Crystal; Symmetry; Case; Theory; Remark; Cell volume per atom [Å3/atom]; experiment
MgSeTeZn; I2_12_12_1, No. 24; at 8 GPa; DFT (PBEsol); -; 24; -
AlGa2P2Sb; Cm, No. 8; -; PET-OMAD-S (machine-learned potential); -; 23; -
CdHgMgSe4Zn; Pm, No. 6; -; r2SCAN meta-GGA; -; 27; -
Ni3Sn; P63/mmc; +1.6% biaxial strain in the (10-10) plane; SevenNet-l3i5 (machine-learned potential); -; 13; unstrained Ni3Sn (P63/mmc): volume 12.89 Å³/atom (diffraction)
F6HfTa; Fm-3m, No. 225; -; HSE06 hybrid DFT; doubtful: a missing or small moment may come from starting with too little spin, or none; 18; -
V3Zn; Cmmm, No. 65; -; SevenNet-l3i5 (machine-learned potential); -; 14; -
CsNbO3 (cesium metaniobate); R3m, No. 160; -; HSE06 hybrid DFT; -; 15; CsNbO3 (P21/c): volume 18.67 Å³/atom (diffraction)
Al4CaPb2Pt2Sr; Amm2, No. 38; -; DFT-LDA; -; 21; -
AsLa2Se; P4/mmm, No. 123; -; MS1; -; 29; -
CsK2Cu3As2; R-3m; -; WC; -; 25; -
Zn4S3Te; R3m; -; LDA+U; -; 20; -
GaNi2Zn; Fm-3m, No. 225; -; AM05; -; 12; -
B1-molybdenum mononitride; -; -; SCAN+rVV10; -; 10; MoN (P63mc): volume 10.01 Å³/atom (diffraction)
LaNi3Zn2; P6/mmm, No. 191; -; DFT (PBEsol); -; 15; -
cubic barium metastannate; -; -; r2SCAN+rVV10; -; 14; volume 13.87 Å³/atom (diffraction)
Ba3SrTa2O9; P63/m; -; r2SCAN+rVV10; -; 16; volume 16.35 Å³/atom (diffraction)